Calculated properties

Crystal, Space group, Method, Result, experiment
TlI-type silver monochloride, Cmcm, DFT (r2SCAN), electron mass parallel to the a-axis 0.25 m_0; electron effective mass along c 0.26 m_0; b-axis electron effective mass 0.38 m_0, "AgCl (Fm-3m): electron mass 0.43 m_e (polaron), electron mass 0.43 m_e (polaron mass, cyclotron resonance)"
LaRuAsF, P4/nmm, DFT (r2SCAN), unscreened Drude plasma frequency ħω_p 2.37 eV; minimum Drude plasma frequency over polarization directions 1.20 eV; lowest bulk plasmon energy 13.10 eV; percentage of solar radiation absorbed by an opaque slab 59 %; T_lum (film thickness 10 nm) 27 %; width of the photon-energy range with hyperbolic dispersion 0.13 eV, -
Y4GeSeS2, P2/m, DFT (r2SCAN), mean atomic volume 23.0 Å^3/atom, -
CeAm2N3, Immm, DFT (r2SCAN), formation energy -1.43 eV/atom, -
Sr3Ir2O7, P2/c, DFT (r2SCAN), bulk modulus B_0 153 GPa, "Sr3Ir2O7 (I4/mmm): bulk modulus 157 GPa (298 K, synchrotron powder XRD in diamond anvil cell)"
C10H8N2O6V2Zn, P-1, r2SCAN+rVV10 shifted to the HSE06 gap, static refractive index n(0) 1.97; ion-clamped dielectric constant 3.87; 589 nm refractive index 2.05; Δn(λ → ∞) 0.369; birefringence at a wavelength of 589 nm 0.431; ν_d 16, -
Sr2PtAu3Zn4, P-4m2, DFT (r2SCAN), imaginary part of the interband dielectric function at 0.5 eV 87; imaginary part of the interband dielectric function at 0.75 eV 50; imaginary part of the interband dielectric function at 1 eV 34; imaginary part of the interband dielectric function at 1.25 eV 25; imaginary part of the interband dielectric function at 1.5 eV 19; imaginary part of the interband dielectric function at 2 eV 14, -
SrNb2V2O11, Cm, DFT (r2SCAN), DOS effective mass m_d* of the conduction band 1.5 m_0; effective density of states in the conduction band at 300 K 4.6e+19 per cm³; ΔE to next CB 0.03 eV; effective mass of a hole (m*_h) 3.2 m_0; valence-band density-of-states effective mass 4.2 m_0; effective density of states in the valence band at 300 K 2.1e+20 per cm³, -